Computed values

PBEsol run on SnSiO4 in Cmmm, -1% biaxial strain in the (001) plane finished: lattice constant a = 6.216 Å, lattice constant b = 6.371 Å, lattice constant c = 2.977 Å, density = 5.938 g/cm³, mean distance to the nearest neighbour = 1.835 Å, shortest distance from Si to its first shell of neighbours = 1.752 Å
PBEsol run on InB2AlP4 in Amm2, orthorhombic, +2% [001] uniaxial strain finished: lattice constant a = 3.494 Å, lattice constant b = 6.987 Å, lattice constant c = 21.91 Å, density = 3.566 g/cm³, mean distance to the nearest neighbour = 2.137 Å, shortest distance from B to its first shell of neighbours = 2.025 Å
PBE run on Cr6Mn16Ge6Si in Fm-3m, cubic finished: lattice constant a = 11.59 Å
PBE run on Ti2NbN3 in P-3m1, trigonal finished: lattice constant a = 3.034 Å, lattice constant c = 7.524 Å, density = 6.386 g/cm³, mean distance to the nearest neighbour = 2.137 Å
PBE run on Sc2GaN3 in C2/m, monoclinic, -2% [100] uniaxial strain finished: lattice constant a = 15.86 Å, lattice constant b = 3.143 Å, lattice constant c = 5.488 Å, density = 5.129 g/cm³, mean distance to the nearest neighbour = 2.170 Å, shortest distance from Ga to its first shell of neighbours = 2.121 Å
r²SCAN run on diopside (CaMgSi2O6) in C2/c, monoclinic, -2% (001) biaxial strain finished: lattice constant a = 9.556 Å, lattice constant b = 8.732 Å, lattice constant c = 5.284 Å, density = 3.379 g/cm³, mean distance to the nearest neighbour = 1.720 Å, shortest distance from O to its first shell of neighbours = 1.584 Å; vs experiment: CaMgSi2O6 (C2/c): a = 9.747, b = 8.932, c = 5.249 Å (powder XRD, on the paper's own axes); unstrained CaMgSi2O6 (diopside, C2/c): density = 3.31 g/cm³ (single crystal, 298 K)
PBEsol run on LiNbO3-type ZnGeO3, -1% (0001) biaxial strain finished: lattice constant a = 4.984 Å, lattice constant c = 13.20 Å, density = 6.527 g/cm³, mean distance to the nearest neighbour = 1.890 Å, shortest distance from O to its first shell of neighbours = 1.872 Å, longest distance from O to its first shell of neighbours = 1.964 Å
r²SCAN run on Ge5Se4Te in C2/m, monoclinic, under 1.5 GPa pressure finished: lattice constant a = 13.23 Å, lattice constant b = 3.996 Å, lattice constant c = 9.783 Å, density = 5.948 g/cm³, mean distance to the nearest neighbour = 2.759 Å, change in volume = -2.579 %
r²SCAN run on PtGe2 in Pnnm, orthorhombic finished: lattice constant a = 5.763 Å, lattice constant b = 6.214 Å, lattice constant c = 2.972 Å, density = 10.62 g/cm³, mean distance to the nearest neighbour = 2.506 Å, shortest distance from Ge to its first shell of neighbours = 2.500 Å; vs experiment: a = 5.779, b = 6.197, c = 2.914 Å (diffraction, on the paper's own axes)
PBE run on Cs4GaNbBr12 in R-3m, rhombohedral finished: lattice constant a = 7.924 Å, lattice constant c = 39.03 Å, density = 3.880 g/cm³, mean distance to the nearest neighbour = 2.808 Å, shortest distance from Ga to its first shell of neighbours = 2.598 Å, longest distance from Ga to its first shell of neighbours = 2.598 Å
PBE run on Li2MnFeO4 in P2, monoclinic, -0.5% (001) biaxial strain finished: lattice constant a = 2.870 Å, lattice constant b = 5.885 Å, density = 4.296 g/cm³, mean distance to the nearest neighbour = 1.992 Å, shortest distance from O to its first shell of neighbours = 1.915 Å, strain normal to the (001) plane = 0.602 %
PBEsol run on MgTe in Fm-3m finished: lattice constant a = 5.906 Å, density = 4.898 g/cm³, mean distance to the nearest neighbour = 2.953 Å, shortest distance from Te to its first shell of neighbours = 2.953 Å, longest distance from Te to its first shell of neighbours = 2.953 Å; vs experiment: MgTe (wurtzite, P63mc): density = 3.85 g/cm³
LDA run on Si3C2Ge in I-4m2, tetragonal finished: lattice constant a = 3.315 Å, lattice constant c = 14.56 Å, density = 3.753 g/cm³, mean distance to the nearest neighbour = 2.000 Å
PBE run on Pt2Ni3Cu5 in C2/m, monoclinic, -1.5% [100] uniaxial strain finished: lattice constant a = 4.402 Å, lattice constant b = 13.15 Å, lattice constant c = 4.491 Å, density = 11.88 g/cm³, mean distance to the nearest neighbour = 2.551 Å, shortest distance from Ni to its first shell of neighbours = 2.543 Å
PBE run on Ni2GeSi in Pmn21, orthorhombic finished: lattice constant a = 3.399 Å, lattice constant b = 5.326 Å, lattice constant c = 5.735 Å, density = 6.976 g/cm³, mean distance to the nearest neighbour = 2.322 Å
rVV10 run on Sn3MgO4 in P4mm finished: lattice constant a = 3.907 Å, lattice constant c = 9.604 Å, density = 5.034 g/cm³, mean distance to the nearest neighbour = 2.166 Å
PBE+D3(BJ) run on LiCrNBr in P-6m2, hexagonal, under 4 GPa pressure finished: lattice constant a = 2.962 Å, lattice constant c = 12.14 Å, density = 5.506 g/cm³, mean distance to the nearest neighbour = 2.168 Å, mean distance from the Cr site to its 6 nearest neighbours = 2.277 Å
PBE run on ScTaS2 in P-3m1, trigonal finished: lattice constant a = 3.313 Å, lattice constant c = 6.859 Å, density = 7.388 g/cm³, mean distance to the nearest neighbour = 2.557 Å, shortest distance from Ta to its first shell of neighbours = 2.546 Å, longest distance from Ta to its first shell of neighbours = 2.546 Å
PBE run on Na2PbSnO4 in P-6m2, hexagonal, under 5 GPa pressure finished: lattice constant a = 3.938 Å, lattice constant c = 9.207 Å, density = 5.854 g/cm³, mean distance to the nearest neighbour = 2.162 Å, shortest distance from Pb to its first shell of neighbours = 2.274 Å, longest distance from Pb to its first shell of neighbours = 2.274 Å
PBEsol run on ScSbSe2Te, sheet finished: lattice constant a = 3.984 Å, mean distance to the nearest neighbour = 2.790 Å, height between the outermost atoms = 6.711 Å
PBE run on WVSi2 in Pmm2, orthorhombic finished: lattice constant a = 3.041 Å, lattice constant b = 3.741 Å, lattice constant c = 4.968 Å, density = 8.547 g/cm³, mean distance to the nearest neighbour = 2.513 Å, shortest distance from V to its first shell of neighbours = 2.491 Å
PBE+D3(BJ) run on tsumoite (BiTe), -0.5% (0001) biaxial strain finished: lattice constant a = 4.396 Å, lattice constant c = 23.91 Å, density = 8.380 g/cm³, mean distance to the nearest neighbour = 3.093 Å, shortest distance from Te to its first shell of neighbours = 3.065 Å, longest distance from Te to its first shell of neighbours = 3.241 Å; vs experiment: unstrained BiTe (P-3m1): a = 6.47 Å (298 K); unstrained BiTe (tsumoite, P-3m1): density = 8.23 g/cm³ (calculated from X-ray cell)
PBE run on CuPt-ordered GaAlAs2, -1.5% [0001] uniaxial strain finished: lattice constant a = 4.080 Å, lattice constant c = 19.62 Å, density = 4.343 g/cm³, mean distance to the nearest neighbour = 2.472 Å, shortest distance from As to its first shell of neighbours = 2.463 Å, longest distance from As to its first shell of neighbours = 2.493 Å
PBEsol run on CdSe in Fm-3m, cubic finished: lattice constant a = 5.629 Å, density = 7.127 g/cm³, mean distance to the nearest neighbour = 2.815 Å; vs experiment: CdSe (hexagonal 6mm, P63mc): density = 5684 kg/m³
PBEsol run on Cd2AsBr in P3m1 finished: lattice constant a = 4.445 Å, lattice constant c = 7.139 Å, density = 5.161 g/cm³, mean distance to the nearest neighbour = 2.628 Å
r²SCAN run on WMoS4, sheet, -1% uniaxial strain in its plane, at right angles to a shortest lattice vector finished: lattice constant a = 3.192 Å, lattice constant b = 5.461 Å, mean distance to the nearest neighbour = 2.399 Å, height between the outermost atoms = 3.121 Å, shortest distance from S to its first shell of neighbours = 2.394 Å, longest distance from S to its first shell of neighbours = 2.409 Å
PBEsol run on LaCuS2 in P21/c, monoclinic, under 4 GPa pressure finished: lattice constant a = 6.330 Å, lattice constant b = 7.163 Å, lattice constant c = 6.726 Å, density = 5.859 g/cm³, mean distance to the nearest neighbour = 2.416 Å, shortest distance from S to its first shell of neighbours = 2.268 Å; vs experiment: LaCuS2 (monoclinic, P21/c) at ambient pressure: density = 5.3 g/cm³ (single crystal, X-ray density); LaCuS2 (P21/c): a = 6.619, b = 7.31, c = 6.926 Å (diffraction, on the paper's own axes)
r²SCAN run on defect chalcopyrite ZnIn2Se4, +0.75% (001) biaxial strain finished: lattice constant a = 5.791 Å, lattice constant c = 11.55 Å, density = 5.239 g/cm³, mean distance to the nearest neighbour = 2.515 Å, shortest distance from Zn to its first shell of neighbours = 2.477 Å, longest distance from Zn to its first shell of neighbours = 2.477 Å; vs experiment: unstrained ZnIn2Se4 (defect chalcopyrite, I-4): a = 5.711, c = 11.42 Å (298 K), density = 5.44 g/cm³
PBEsol run on Pt8SiGe3 in P-6m2, hexagonal, under 2.5 GPa pressure finished: lattice constant a = 4.143 Å, lattice constant c = 12.13 Å, density = 16.64 g/cm³, mean distance to the nearest neighbour = 2.515 Å, mean distance from the Pt site to its first shell of neighbours = 2.818 Å
PBEsol run on epsilon-Ag3Sn in Pmmn, orthorhombic, -2.4% (001) biaxial strain finished: lattice constant a = 4.654 Å, lattice constant b = 5.778 Å, lattice constant c = 5.319 Å, density = 10.27 g/cm³, mean distance to the nearest neighbour = 2.880 Å, shortest distance from Sn to its first shell of neighbours = 2.890 Å; vs experiment: Ag3Sn (Pmmn): a = 4.78, b = 5.968, c = 5.184 Å (diffraction, on the paper's own axes); unstrained Ag3Sn (Pmmn): density = 9.83 g/cm³ (aged filings)
PBE+U run on Tl14Fe2O9 in P3 finished: lattice constant a = 9.134 Å, lattice constant c = 8.172 Å
LDA run on NbAs2 in C2/m, monoclinic finished: lattice constant a = 9.292 Å, lattice constant b = 3.347 Å, lattice constant c = 7.731 Å, density = 7.697 g/cm³, mean distance to the nearest neighbour = 2.584 Å, β of the conventional cell = 119.4 °; vs experiment: a = 9.402, b = 3.395, c = 7.821 Å (powder X-ray diffraction, on the paper's own axes), density = 7.41 g/cm³ (monoclinic)